Simulation summary

* ordered Si0.5Sn0.5O2 (space group Cmmm): HISS computed smallest direct gap 5.419 eV
* SnGe12Si3 (space group P3m1), -1.5% biaxial strain in the (0001) plane: PET-MAD-S 1.6 (machine-learned potential) (remark: without LO-TO splitting) highest zone-center phonon 399 cm⁻¹
* magnesium metatitanate (space group C2/m): PET-OMAD-S (machine-learned potential) (remark: without LO-TO splitting) highest zone-center phonon 831 cm⁻¹; vs measured: MgTiO3 (R-3): highest zone-centre phonon = 714 cm⁻¹ (powder, 293 K, Raman spectroscopy)
* strontium orthogermanate (space group Ama2), -3% (010) biaxial strain: rigid-ion Morse (force field) energy relative to the unstrained cell 6.059 meV/atom, mean in-plane stress, positive in tension -1.839 GPa
* cadmium gallium selenide (space group P-42m): PET-OMAD-S+D3(BJ) (machine-learned potential) (remark: without LO-TO splitting) highest zone-center phonon 267 cm⁻¹; vs measured: CdGa2Se4 (I-4): highest zone-centre phonon = 257 cm⁻¹ (single crystal, room-temperature Raman)
* alpha′-CoFe, -1% (111) biaxial strain: PET-OMat-S (machine-learned potential) volume 11.3 Å³ per atom; vs measured: unstrained CoFe (Pm-3m): volume = 11.66 Å³/atom (diffraction)
* ScInGa2N4 (space group C2/m), on the lattice of ScInAl2N4: HLE17 computed smallest direct gap 2.421 eV
* Ir3Ni3Ge2Si (space group P-62m): MACE-MPA-0 (machine-learned potential) bulk modulus 228 GPa
* GaAl4AsSb4 (space group R3m), +1.5% (0001) biaxial strain: HISS computed band gap 0.64 eV
* HfCuSn (space group F-43m): DFT (r2SCAN) density of states within about 0.2 eV of the Fermi level 0.465 states/eV per atom, mean Fermi velocity 6.022 10⁵ m/s, Drude plasma energy (mean over directions) 4.809 eV, resistivity times mean free path, ρλ (mean over directions) 12.91 10⁻¹⁶ Ω m²
* In2Ga2AlAs2P3 (space group Cm): DFT-PBEsol (remark: doubtful) static dielectric constant 13.9
* SrCaBi4O8 (space group Cm): r2SCAN+D4 computed smallest direct gap 3.249 eV
* Pt2Cu (space group C2/c), on the lattice of Al2Cu: DFT-PBEsol density of states within about 0.2 eV of the Fermi level 1.252 states/eV per atom, Drude plasma energy (mean over directions) 4.460 eV, resistivity times mean free path, ρλ (mean over directions) 7.961 10⁻¹⁶ Ω m²
* calcium metavanadate (space group C2/m): DFT (r2SCAN) lattice constant b 3.637 Å, lattice constant c 7.130 Å, density 3.098 g/cm³, mean distance to the nearest neighbour 1.774 Å, β of the conventional cell 103.5 °, shortest distance from O to its first shell of neighbours 1.621 Å; vs measured: a = 10.063, b = 3.674, c = 7.04 Å (powder, synchrotron X-ray diffraction, on the paper's own axes)
* Ag3GaP2O8 (space group C2/m): DFT (r2SCAN) volume 11.8 Å³ per atom
* Mg2CdHgTe4 (space group P3m1), -1% (0001) biaxial strain: SevenNet-l3i5+D3(BJ) (machine-learned potential) volume 33.7 Å³ per atom